* Mn3Ge (space group #194): DFT-PBE lattice constant a 5.159 Å, lattice constant c 4.174 Å [expt.: a = 5.347 Å (D0_19, composition Mn3.4Ge)]
* CdZn3O4 (space group #115), In atom occupying a Cd lattice site, 1 out of 4: DFT-PBE lattice constant a 3.363 Å, lattice constant c 9.538 Å, mean distance from the doped site to its 4 nearest neighbours 2.123 Å, change in volume per atom 0.360 %
* 2H-SiC, Cl atom occupying a C lattice site, 1 out of 18: DFT (r2SCAN) lattice constant a 3.108 Å, lattice constant c 5.121 Å, mean distance from the doped site to its 4 nearest neighbours 2.412 Å, change in volume per atom 3.675 %
* MoCr2Ge6 (space group C222): DFT-PBE lattice constant a 4.762 Å, lattice constant b 8.217 Å, lattice constant c 6.682 Å, density 8.076 g/cm³, mean distance to the nearest neighbour 2.591 Å, shortest distance between two atoms 2.573 Å
* Sc2InN3 (space group P4/mmm): DFT (r2SCAN) lattice constant a 3.214 Å, lattice constant c 13.74 Å, density 5.775 g/cm³, mean distance to the nearest neighbour 2.249 Å, mean distance from Sc to its 6 nearest neighbours 2.271 Å
* Fe2CoNi (space group #123), Li atom occupying a Ni lattice site, 25% Li doping: DFT (LDA) lattice constant a 2.823 Å, lattice constant c 5.296 Å, mean distance from the doped site to its 14 nearest neighbours 2.560 Å, change in volume per atom -0.322 %
* rock-salt TiN (space group Fm-3m), Sn substituting for Ti, 1 in 16: DFT-PBE lattice constant a 4.281 Å, mean distance from the doped site to its 6 nearest neighbours 2.165 Å, change in volume per atom 2.415 %
* Mo2SSe3 (space group #156), Nb atom occupying a Mo lattice site (next to 6 Se), 12.5% Nb doping: r2SCAN+D3(BJ) lattice constant a 3.291 Å, lattice constant c 12.70 Å, mean distance from the doped site to its 6 nearest neighbours 2.552 Å, change in volume per atom 0.466 %
* BaAl4 (space group #71), at a (100) biaxial strain of -3%: DFT-PBE lattice constant a 4.443 Å, lattice constant b 4.683 Å, lattice constant c 10.99 Å
* tetragonal InTe (space group I4/mcm): DFT (r2SCAN) lattice constant a 8.601 Å, lattice constant c 7.211 Å [expt.: a = 8.444, c = 7.136 Å]
* Si2GeSn (space group #156): DFT-PBEsol lattice constant a 4.062 Å, lattice constant c 6.731 Å, density 4.273 g/cm³, mean distance to the nearest neighbour 2.457 Å, shortest distance between two atoms other than H 2.414 Å
* Y2O3 (space group #167), F atom occupying an O lattice site, 1 out of 18: DFT (LDA) lattice constant a 5.751 Å, lattice constant c 14.65 Å, mean distance from the doped site to its 4 nearest neighbours 2.377 Å, change in volume per atom 0.392 %
* SnGeO2, two-dimensional crystal: DFT-PBEsol (remark: doubtful) lattice constant a 5.057 Å, lattice constant b 5.081 Å, mean distance from Sn to its 3 nearest neighbours 2.155 Å
* CdSnTe3 (space group #160), Sb atom occupying a Sn lattice site, 1 out of 7: DFT-PBE lattice constant a 4.388 Å, lattice constant c 27.81 Å, mean distance from the doped site to its 6 nearest neighbours 3.122 Å, change in volume per atom 0.096 %
* Fe2Co3Ni3 (space group P-4m2): DFT-PBEsol lattice constant a 3.503 Å, lattice constant c 6.895 Å
* GaAl2B3N6 (space group #156), Ge atom occupying a B lattice site (site 2 of 3), 1 out of 12: DFT (r2SCAN) lattice constant a 2.899 Å, lattice constant c 14.17 Å, mean distance from the doped site to its 4 nearest neighbours 1.921 Å, change in volume per atom 3.185 %
* Ni2GaAl (space group P4/mmm), Si substituting for Ga, 12.5% Si: DFT-PBE lattice constant a 4.077 Å, lattice constant c 2.928 Å, mean distance from the doped site to its 8 nearest neighbours 2.430 Å, change in volume per atom -0.673 %
* La2Co3 (space group Cmce): DFT-PBEsol lattice constant a 4.711 Å, lattice constant b 10.12 Å, lattice constant c 7.583 Å, density 8.348 g/cm³, mean distance to the nearest neighbour 2.579 Å, shortest distance between two atoms 2.355 Å [expt.: a = 4.853, b = 10.35, c = 7.801 Å (diffraction, on the paper's own axes)]
* MnFeCo2 (space group #99): DFT-PBEsol (remark: doubtful) lattice constant a 2.427 Å, lattice constant c 6.959 Å, density 9.265 g/cm³, mean distance to the nearest neighbour 2.427 Å, shortest distance between two atoms 2.427 Å
* diamond cubic Si (space group Fd-3m), Bi substituting for Si, 1 in 54: DFT (r2SCAN) lattice constant a 5.462 Å, mean distance from the doped site to its 4 nearest neighbours 2.616 Å, change in volume per atom 1.256 %
* TaWS2Se2 (space group #187): PBE+D3(BJ) lattice constant a 3.283 Å, lattice constant c 12.41 Å
* MgO (space group #136), Cu atom occupying a Mg lattice site, 1 out of 16: DFT (LDA) lattice constant a 5.452 Å, lattice constant c 3.232 Å, mean distance from the doped site to its 4 nearest neighbours 1.962 Å, change in volume per atom -0.104 %
* TiMoAl10 (space group #149): DFT-PBEsol lattice constant a 4.910 Å, lattice constant c 8.960 Å
* MoReS4 (space group #8): PBE+D3(BJ) lattice constant a 12.15 Å, lattice constant b 3.119 Å, lattice constant c 5.461 Å, density 6.661 g/cm³, mean distance to the nearest neighbour 2.386 Å, β of the conventional cell 98.73 °